Calculated properties

Within HISS+SOC, Be2HgZnTe4 [P3m1] is found to have a bulk modulus of 53 GPa.
Within PET-MAD-S 1.6 (machine-learned potential), Ti2VSi2Ge [Cmmm] is found to have a bulk modulus of 132 GPa.
Hf3ZrGe4 [Cm] was studied in r2SCAN, where its density of states within about 0.4 eV of the Fermi level equals 0.344 states/eV per atom, its highest zone-centre vibration of the computed cell equals 263.3 cm⁻¹ and its energy of mixing from ZrGe and HfGe in the Cmcm structure equals 0.710 meV/atom.
Within SOGGA, magnesium hexafluorogermanate [Fm-3m] is found to have a formation energy of -2.88 eV/atom.
Within PET-OMat-S (machine-learned potential), InSi3C3N [Pm] is found to have a shear modulus (Hill average) of 135.1 GPa, a Young's modulus (Hill average) of 325.5 GPa, a Poisson's ratio (Hill average) of 0.204, a Vickers hardness (empirical estimate) of 20.41 GPa, a longitudinal speed of sound in a polycrystal of 9.016 km/s and a transverse speed of sound in a polycrystal of 5.497 km/s.
Within PBEsol, Ca2HgNSb [P4/mmm] is found to have a volume of 21.2 Å³/atom.
Within r2SCAN, InAlB2N4 [Pm] (-1.5% axial strain in the [001] direction) is found to have an energy relative to the unstrained cell of 2.737 meV/atom and a uniaxial stress, positive in tension of -6.236 GPa.
Within MS0, SnGe [P-6m2] (+1.5% strain along the [0001] axis, no transverse cell relaxation) is found to have a density of states within about 0.2 eV of the Fermi level of 0.032 states/eV per atom.
Within SCAN, trigonal GST-147 (+2.4% axial strain in the [1-100] direction) (remark: doubtful: the gap is so narrow that the bands may be crossed or inverted) is found to have a computed smallest direct gap of 0.101 eV.
Within HSE06, LuAu2GaS4 [I-4] is found to have a computed band gap of 1.74 eV.
HfZrN2 [P4/mmm] was studied in r2SCAN, where its density equals 10.46 g/cm³, its mean distance to the nearest neighbour equals 2.277 Å, its lattice constant a equals 3.222 Å, its lattice constant c equals 4.554 Å and its shortest distance from Zr to another atom equals 2.277 Å.
Within revPBE0, AlScIn2N4 [Cmmm] is found to have a computed band gap of 2.85 eV.
Sn5Pb4Si3 [P3m1] was studied in PBEsol, where its density of states within about 0.4 eV of the Fermi level equals 0.249 states/eV per atom, its shear modulus (Hill average) equals 18.32 GPa, its Young's modulus (Hill average) equals 48.05 GPa, its elastic constant C11 equals 66.60 GPa, its elastic constant C12 equals 28.02 GPa and its elastic constant C13 equals 29.69 GPa.
Within r2SCAN, FeSi-type PtAl ([110], [001] shear strain component = +1.5%) (remark: without LO-TO splitting) is found to have a highest zone-center phonon of 344 cm-1.
GaAl2P2Sb [I-4m2] ((001) in-plane biaxial strain of +1%) was studied in PET-OMat-S (machine-learned potential), where its energy relative to the unstrained cell equals 1.467 meV/atom and its mean in-plane stress, positive in tension equals 0.967 GPa.
rhombohedral graphite (C) [R-3m] was studied in r2SCAN+rVV10, where its lowest optical phonon at the zone centre (negative if imaginary) equals 877.3 cm⁻¹.
Within MACE-MPA-0 (machine-learned potential), Ga2In2TeS3Se2 [P1] is found to have a lowest optical phonon at the zone centre (negative if imaginary) of 44.89 cm⁻¹.
ZnSiN2 [R-3m] (+1% uniaxial strain along [0001]) was studied in PBEsol, where its volume equals 8.6 Å³/atom.
KAlSe2 [I-42d] was studied in MS-PBEl, where its volume equals 30.2 Å³/atom.
MoPd3 [R-3m] was studied in LDA+SOC, where its density of states within about 0.2 eV of the Fermi level equals 1.031 states/eV per atom.
SrTiNb2O8 [C2/m] was studied in HSE06, where its formation energy equals -2.92 eV/atom.
RbAgPtF6 [P312] was studied in PBEsol, where its static dielectric constant equals 5.7.
Pb2Si3C4Ge [I-4m2] was studied in MACE-MPA-0 (machine-learned potential) (remark: doubtful: it relaxed to a cell whose proportions differ from the given one's by over 8%), where its lowest optical phonon at the zone centre (negative if imaginary) equals 46.47 cm⁻¹.
Within PBEsol, scheelite lutetium orthovanadate ((110) in-plane biaxial strain of -0.5%) (remark: without LO-TO splitting) is found to have a highest zone-center phonon of 831 cm-1. When unstrained LuVO4 (I41/a) is measured, the highest zone-centre phonon is 830 cm⁻¹ (Raman).